Computed values

BaZn$_2$N$_2$ (barium zinc nitride) (I4$_1$/amd); DFT-r2SCAN; formation energy: -0.4 eV/atom
CaSO$_4$ (calcium sulfate) (Cmce); DFT-r2SCAN; net magnetic moment: 0.0 μB/atom
MnCr$_2$S$_4$ (manganese thiochromite) (P6$_3$mc); DFT-r2SCAN; formation energy: -1.1 eV/atom
Na$_2$CoSiO$_4$ (sodium cobalt silicate) (Pc); DFT-r2SCAN; volume: 13 Å³/atom
Cr2MnN (C2221); DFT-r2SCAN; net magnetic moment: 0.0 μB/atom
KCuTe (potassium copper telluride) (P4/nmm); DFT-r2SCAN; density: 4.69 g/cm³; energy above competing phases: 80 meV/atom; cohesive energy: 2.96 eV/atom
GdCr$_3$(BO$_3$)$_4$ (gadolinium chromium borate) (R32); r2SCAN+U; largest atomic moment: 6.90 μB; magnetisation: 0.95 T; lead of parallel spins over the best other order: 2 meV per magnetic atom
TaSCl3 (P-1), compare: mixture; RPBE; volume in RPBE: 39.23 Å³ per atom; formation energy in RPBE: -1.231 eV per atom
Lu-Th-Bi compound LuThBi (I4/mmm); r2SCAN+rVV10; volume: 29 Å³/atom
Ta$_3$NbB$_4$S$_2$ (P3m1); r2SCAN+rVV10; net magnetic moment: 0.0 μB/atom
La2NiMnO6 (P63/mmc); r2SCAN+rVV10; formation energy: -2.4 eV/atom
BiCdO2Br (Cmcm); DFT-r2SCAN; volume: 19 Å³/atom
CaCoSi2O6 (C2/c); r2SCAN+rVV10; net magnetic moment: 0.0 μB/atom
SrCo$_2$BeSi (strontium cobalt beryllium silicide) (I4mm); DFT-r2SCAN; shear modulus: 54 GPa; Young's modulus: 130 GPa
Mn$_5$Ni$_7$Cu$_4$Ge$_4$ (manganese nickel copper germanide) (C2); DFT-r2SCAN; net magnetic moment: 1.1 μB/atom
KNbSe$_3$ (potassium niobium selenide) (Cmc2$_1$); DFT-HSE06; calculated least direct gap: 0.19 eV
Na$_8$Cd$_3$S$_7$ (sodium cadmium sulfide) (Cm); DFT-r2SCAN; calculated least direct gap: 1.80 eV
Fe$_3$S$_4$ (iron(II,III) sulfide) (C2/m); r2SCAN+rVV10; volume: 17 Å³/atom; vs expt.: Fe3S4 (R-3m): volume 17.13 Å³/atom (diffraction)
Li14Al2Si3 (R-3m); DFT-PBE; volume: 15 Å³/atom
Mg-Hg compound Mg$_5$Hg$_3$ (P6$_3$/mcm); DFT-PBE; formation energy: -0.2 eV/atom; vs expt.: formation enthalpy -217 kJ/mol for Mg5Hg3 (298 K, Knudsen effusion mass spectrometry)
BaSn$_2$P$_2$ (barium tin phosphide) (R$\bar{3}$m); DFT-PBE; net magnetic moment: 0.0 μB/atom
kuksite (Pb$_3$Zn$_3$(TeO$_6$)(PO$_4$)$_2$); DFT-HSE06; volume: 14 Å³/atom; vs expt.: volume 13.74 Å³/atom (293 K, diffraction)
rock-salt rubidium chloride (Fm$\bar{3}$m); r2SCAN+rVV10; density: 2.86 g/cm³; energy above competing phases: -352 meV/atom; cohesive energy: 3.35 eV/atom; vs expt.: density 2.76 g/cm³ (cubic, 298 K), cohesive energy 3.17 eV per atom (NaCl structure)
RbMn$_2$PTe (I4mm); DFT-r2SCAN; largest atomic moment: 3.95 μB; magnetisation: 0.00 T; lead of parallel spins over the best other order: -395 meV per magnetic atom
BaSr2SnSe4 (P4/mmm); DFT-HSE06; calculated band gap: 1.1 eV
Co$_6$H (cobalt hydride) (R$\bar{3}$m); DFT-r2SCAN; formation energy: 0.0 eV/atom
LiEuF3 (Pnma); r2SCAN+rVV10; largest atomic moment: 6.77 μB; magnetisation: 1.43 T; lead of parallel spins over the best other order: 2 meV per magnetic atom
RbHoSe$_2$ (rubidium holmium selenide) (R$\bar{3}$m); r2SCAN+rVV10 (remark: 4f moments left out); net magnetic moment: 0.0 μB/atom
SiPN3 (Pna21); DFT-r2SCAN; formation energy: -0.8 eV/atom
ThCBr (C2/m); r2SCAN+rVV10; volume: 24 Å³/atom
Ag$_2$TcCl$_6$ (silver technetium chloride) (R$\bar{3}$); r2SCAN+rVV10; density: 4.33 g/cm³; energy above competing phases: -30 meV/atom; cohesive energy: 3.22 eV/atom
TlAgF$_6$ (thallium silver fluoride) (P$\bar{1}$); AFQMC on cohesion (with the RPA's size correction); cohesive energy by AFQMC: 2.65 eV per atom; share of the cohesive energy that comes from correlation: 57 %